Simulation summary

Formula	Symmetry	Case	Functional	Remark	Result	experiment
In1 N6 Sc4 Y1	P2/m	-	DFT (r2SCAN)	-	volume 12 Å³ per atom	-
C4H12I4N2	P-1	at 8 GPa	DFT (r2SCAN)	-	longest distance from H to its first shell of neighbours 1.089 Å; change in volume -27.01 %	-
RuNi2Al3	P-3m1	+1.5% biaxial strain in the (11-20) plane, other dimensions held	MS-PBEl	-	calculated band gap 0.0 eV	-
alpha-SeO2	-	at 1.5 GPa	r²SCAN+D3(BJ)	-	median energy of the optical transitions 7.254 eV	-
cubic Laves phase Au2Pb	-	-	DFT (PBEsol)	without LO-TO splitting	top optical phonon 185 cm⁻¹	-
Cs2 Mg1 Sn1 Te4	I-42m	-	DFT (r2SCAN)	-	bulk modulus 16 GPa	-
α-As2Te3	C2/m	-	rev-vdW-DF2	-	volume 29 Å³ per atom	volume = 28.35 Å³/atom (300 K, diffraction)
Al1 Cs1 Te2	C2/c	-	hybrid DFT (HSE06)	-	elastic Debye temperature 106.8 K	-
Ca2Hf2S3O3	Fmm2	-	hybrid DFT (HSE06)	doubtful: it includes the strain energy of another functional's geometry	energy of formation -2.7 eV per atom	-
Cd1 Pb5 Se1 Te5	P3m1	-2.4% biaxial (0001) strain at constant perpendicular cell length	DFT (r2SCAN)	doubtful: two programs disagree under PBEsol	energy relative to the unstrained cell 12.66 meV/atom	-
Al1 Cu4 Y5	P4/mmm	-	OFR2	-	density of states within about 0.2 eV of the Fermi level 0.621 states/eV per atom	-
MnCoCu2Te4	P-42m	-	DFT (r2SCAN)	-	volume 25 Å³ per atom	-
B2 Ge2 H12 N2	P21/c	-	DFT (LDA)	doubtful	hole mass (harmonic mean over directions) 3.035 m_e	-
MnNiS2O8	P-3m1	-	PBEsol+U	doubtful	mean electron mass 5.55 electron masses	-
Ta6FeSb2	P-62m	-	HISS	without LO-TO splitting	top optical phonon 268 cm⁻¹	-
O3 Y2	Pbca	-	GW (G₀W₀@PBE)	-	calculated band gap 5.8 eV	O3 Y2 (Ia-3): optical gap = 5.61 eV (polycrystal, Tauc analysis of the UV absorption edge)